Simulation summary

Na₂CoTiO₄ in P2/c, #13 by r2SCAN+U -> crystal density 4.23 g/cm3, formation energy with respect to competing phases -10 meV per atom
Tl₂Au₂SnS₄ in Ibam, #72 by r2SCAN+rVV10 -> net spin moment 0.00 Bohr magnetons per atom
K2CrCl4 in Cmce by r²SCAN -> formation energy from the elements -1.91 eV per atom [expt.: K2CrCl4 (phase not stated): formation enthalpy -303.6 kcal/mol]
cobalt manganite in Imma, #74 by r2SCAN+rVV10 -> cell volume per atom 10.5 Å^3/atom
A15 V3Si in Pm-3n, no spin by r²SCAN -> formation energy from the elements -0.51 eV per atom [expt.: V3Si (Pm-3n): formation enthalpy -150.62 kJ/mol (298 K)]
K₂Mn₃Cd₅P₆ in R3m, #160 by r2SCAN+rVV10 -> crystal density 4.56 g/cm3, cohesive energy of the solid 2.89 eV per atom
KV₈O₂₀ in Pmm2, #25 by r2SCAN+U (remark: the magnetic order is undecided) -> net spin moment 0.03 Bohr magnetons per atom
MgB2O4 in P21/c by r²SCAN -> formation energy from the elements -2.70 eV per atom
CsMn₂F₅ in I422, #97 by r²SCAN -> maximum altermagnetic splitting ΔE_max 0.00 eV, average altermagnetic (AM) splitting of opposite-spin bands 0.000 eV, stabilization energy of the best altermagnetic state over the best non-altermagnetic state 11.4 meV per magnetic atom
ordered Cd₀.₅Zn₀.₅S in Pna2₁, #33 by r2SCAN+rVV10 -> crystal density 4.57 g/cm3, formation energy with respect to competing phases 4 meV per atom, cohesive energy of the solid 3.17 eV per atom
BaAlSi in P6̄m2, #187 by r²SCAN -> K0 52 GPa
LaAu₂Al in Cmcm, #63 by PBE -> formation energy from the elements -0.73 eV per atom
ordered Na₀.₅Li₀.₅GaTe₂ in I4̄, #82 by r²SCAN -> formation energy from the elements -0.72 eV per atom
K2LiAl3F12 in R-3m by HSE06 -> calculated smallest direct gap 9.18 eV
LiFe₃O₆ in R3, #146 by r²SCAN -> formation energy from the elements -1.62 eV per atom
MnPtSi in Pnma, #62 by PBE -> net spin moment 1.01 Bohr magnetons per atom [expt.: saturation moment per atom 0.9667 μB (powder, in a saturating field, 1.8 K, SQUID magnetometry)]
DyTl in P4/mmm, #123 by PBE -> formation energy from the elements -0.34 eV per atom
ThGeF8 in Cm by PET-MAD, quasi-harmonic to first order, on a structure that the potential relaxed and DFT didn't -> direction-averaged linear CTE at room temperature (MLIP) 10.7 ppm/°C, MLIP-predicted mean CLTE, 300 K to 1000 K 12.1 ppm/°C, Grüneisen parameter γ at room temperature (MLIP) 0.53, (∂P/∂T)_V at room temperature from a machine-learned interatomic potential 1.19 MPa/K
Hg₃MoO₄ in C2/m, #12 by r2SCAN+D4 -> formation energy from the elements -1.18 eV per atom
KTl3F6 in R-3 by HSE06 -> calculated bandgap 4.71 eV
ordered CuTe₀.₅S₁.₅ in Cc, #9 by r²SCAN -> formation energy from the elements -0.14 eV per atom
beryllium fluoride in P4₁22, #91 by r²SCAN -> net spin moment 0.00 Bohr magnetons per atom
CsSiI₃ in R3m, #160 by r²SCAN -> high-frequency dielectric constant ε∞ (r2SCAN) 7.91
CoVO₃F in P2₁/m, #11 by r2SCAN+U -> band-edge d-orbital character (lesser of donor at the valence edge and acceptor at the conduction edge) 74 %
Hf₇O₈N₄ in P1, #1 by r2SCAN+rVV10 -> calculated bandgap 3.67 eV
Rh₂TaIn in Fm3̄m, #225 by r²SCAN -> net spin moment 0.00 Bohr magnetons per atom
strontium carbonate in P2₁3, #198 by r²SCAN -> formation energy from the elements -2.38 eV per atom [expt.: SrCO3 (Pnma): formation enthalpy -1220.1 kJ/mol (298 K)]
YMgAu₂ in Fm3̄m, #225 by PBE -> K0 84 GPa
Cs₂RaSbBr in P3m1, #156, treated as non-magnetic by r2SCAN+rVV10 -> cell volume per atom 49.9 Å^3/atom
Li2CaEu2F8 in I4/mmm by r²SCAN -> crystal density 5.15 g/cm3, formation energy with respect to competing phases 85 meV per atom, cohesive energy of the solid 5.04 eV per atom
Li₅Ti₄F₁₈ in R3̄, #148 by r²SCAN -> cell volume per atom 14.7 Å^3/atom
NbTcB in Pmma, #51 by r²SCAN -> cell volume per atom 12.4 Å^3/atom